formula, symmetry, case, functional, remark, result, lab value
ordered Sn0.5Ge0.25Si0.25, Pmm2, +1.5% (001) biaxial strain, DFT-LDA, -, calculated bandgap energy 0.00 eV, -
AlSbF6, C2/m, -, GGA-PBEsol, -, mean bond length between the Al site and its 6 nearest neighbours 1.818 angstrom, -
GaB2NAs2, P3m1, -, r²SCAN, -, frequency of the lowest Γ-point optical mode (negative values denote imaginary frequencies) 106.7 1/cm, -
HgCd2O3, R-3m, -, r2SCAN+D3(BJ)-ATM, -, formation enthalpy -1.00 eV/atom, -
In3Hf, Fmmm, -, HSE, -, average volume per atom 22.1 Å³/atom, -
δ-yttrium dihydride, -, -, GGA-PBEsol, -, average volume per atom 11.4 Å³/atom, volume 11.71 Å³/atom (diffraction)
Pt2Mo, Immm, -1.6% (100) biaxial strain, r²SCAN, -, frequency of the lowest Γ-point optical mode (negative values denote imaginary frequencies) 113.9 1/cm, -
InAl2N3, P3m1, -, HSE, -, calculated lowest direct bandgap 2.141 eV, -
SnGe7C2, I-4m2, -1% biaxial strain in the (100) plane, HSE, doubtful, average DOS within approximately ±0.2 eV of the Fermi level 0.128 states/eV per atom, -
In7N2P4As, R3m, -0.75% strain applied along the [11-20] axis, GGA-PBEsol, without LO-TO splitting, highest Γ-point phonon frequency 500 1/cm, -
Cu2Ni, P-3m1, +1.5% strain applied along the [11-20] axis, OFR2, -, average volume per atom 11.0 Å³/atom, -
ordered CdSe0.5Te0.5, R-3m, -, LAK, doubtful: it includes the strain energy of another functional's geometry, formation enthalpy -0.47 eV/atom, -
B20 PtAl, P213, "+3.6% uniaxial strain along [111], other dimensions held", MACE-MPA-0 (machine-learned potential), -, frequency of the lowest Γ-point optical mode (negative values denote imaginary frequencies) 75.07 1/cm, -
Sc6Pd3LiAg2, Immm, -, HSE, -, average volume per atom 18.9 Å³/atom, -
wurtzite AlN, P63mc, +1.5% shear strain between [0001] and [1-100], MS1, -, calculated bandgap energy 4.80 eV, "unstrained AlN (2H, P63mc): band gap 6.2 eV (300 K)"
Ba2MgAs2, Cmc21, -, GGA-PBEsol, -, "m_h* (harmonic average over directions) 0.378 m₀; arithmetic mean of the Voigt and Reuss shear moduli 22.42 GPa; VRH Young's modulus 56.14 GPa; Poisson's ratio ν_H in the Hill approximation 0.252; speed of sound (longitudinal, polycrystalline) 3.783 km/s", -
K2NaInI4, P2/m, +0.75% uniaxial strain along [010], GGA-PBEsol, -, average volume per atom 40.0 Å³/atom, -
delafossite copper indium oxide, R-3m, -, PET-MAD-S 1.6 (machine-learned potential), -, frequency of the lowest Γ-point optical mode (negative values denote imaginary frequencies) 123.5 1/cm, -
WPO4, Amm2, -, HSE, -, average volume per atom 15.5 Å³/atom, -
BiNi6V, P4/mmm, -2% (001) biaxial strain, rSCAN, "doubtful: the average over energy may be far from the value at the Fermi level itself, and can even change the other way", average DOS within approximately ±0.2 eV of the Fermi level 0.727 states/eV per atom, -
CuAg, I4_1/amd, -, BLYP, -, calculated bandgap energy 0.00 eV, -
Ge4TeSSe6, P3m1, -, DFT-LDA, -, average volume per atom 21.7 Å³/atom, -
TiMgN2, R-3m, +3% (0001) biaxial strain, HSE, -, strain perpendicular to the (0001) plane -0.987 %, -
Zr2SSeTe2, P3m1, -1% (0001) biaxial strain, DFT-LDA, -, average volume per atom 24.7 Å³/atom, -